DFT results

crystal & symmetry & functional & result & experiment \\
\hline
Zr4SnC2S & P-6m2 & r²SCAN & N_4d(EF) of Zr in states/(eV·Zr atom) 0.55; N_5s(EF) of Sn in states/(eV·Sn atom) 0.052; N_5p(EF) of Sn in states/(eV·Sn atom) 0.40; N_2p(EF) of C in states/(eV·C atom) 0.077; N_3p(EF) of S in states/(eV·S atom) 0.051 & - \\
barium hafnium sulfide & C2/m & r2SCAN+rVV10 & mh* along b 0.31 mₑ; mh at 13° to [100] 1.5 mₑ; hole effective mass mh* at 13° from the (001) normal 5.6 mₑ & - \\
Mg5In2Ga2 & Cmce & r²SCAN & Drude plasma energy ħΩ_p 5.07 eV; rms electron group velocity at EF 7.33 ×10⁵ m/s; resistivity–mean free path product (ρλ) 15.2 ×10⁻¹⁶ Ω m²; min. plasma freq. 3.97 eV; maximum plasma frequency 5.64 eV; resistivity scaling figure of merit ρλ for the best axis 12.8 ×10⁻¹⁶ Ω m² & - \\
AgCo(SO4)2 & P-1 & r2SCAN+U shifted to the HSE06 gap & refractive index at 589 nm in a direction 46° from the b axis 2.14; refractive index at 589 nm in a direction 49° from the b axis 2.36; refractive index n for 589 nm light polarised at 26° to the c axis 2.60 & - \\
SrZn3Ti4O12 & Im-3 & r²SCAN & E(VB) − E(VB−1) 0.00 eV & - \\
NbP2O7 & Pca21 & r²SCAN & μ_Nb 0.48 Bohr magnetons & - \\
TlInF6 & P-31c & r²SCAN & distance to the convex hull 24 meV/atom; atomization energy per atom 3.60 eV/atom; ρ_calc 6.01 g/cc; ΔHf (incl. SOC) -2.363 eV/atom & - \\
Na3Pu2TaN6 & C2/m & r²SCAN & computed band gap Eg of the nonmetallic spin channel 2.08 eV & - \\
La2RuP & Amm2 & r²SCAN & interband contribution to ε2 at 0.5 eV 43; interband contribution to ε2 at 0.75 eV 44; interband contribution to ε2 at 1 eV 33; interband contribution to ε2 at 1.25 eV 26; interband contribution to ε2 at 1.5 eV 26; interband contribution to ε2 at 2 eV 22 & - \\
ordered CaAg2In0.5Al1.5 & P-4m2 & r²SCAN & optical dielectric constant (real part, 633 nm) -14; imaginary part of the dielectric function at 633 nm 15 & - \\
Y2ZrRu3 & Cmmm & r²SCAN & principal EFG component Vzz at the Zr site 0.90 ×10²¹ V/m²; asymmetry parameter of the electric field gradient at Zr 0.13; magnitude of CQ(Zr) 3.85 MHz; highest zero-field quadrupole resonance frequency of the Zr nuclei 1.15 MHz & - \\
BaCu5GaP2 & P4/mmm & r²SCAN & mean atomic volume 16 Å^3/atom & - \\
Mg3Zn4Al2 & C2/m & r²SCAN & mean atomic volume 17 Å^3/atom & - \\
VGa2Al & I-4m2 & r²SCAN & Bader volume averaged over V sites 12.2 Å³; Bader volume averaged over Ga sites 17.5 Å³; Bader volume averaged over Al sites 10.1 Å³ & - \\
Ti2Pt2In & P4/mbm & r²SCAN & Ti 3d orbital occupancy per atom 2.8; occupied Ti 3d band center relative to the Fermi level -2.52 eV; Pt 5d orbital occupancy per atom 8.9; occupied Pt 5d band center relative to the Fermi level -4.24 eV; In 5s orbital occupancy per atom 1.2; occupied In 5s band center relative to the Fermi level -6.41 eV & - \\
Hg7InS6Cl5 & P-1 & r2SCAN+rVV10 & mean atomic volume 25 Å^3/atom & volume 25.02 Å³/atom (293 K, diffraction) \\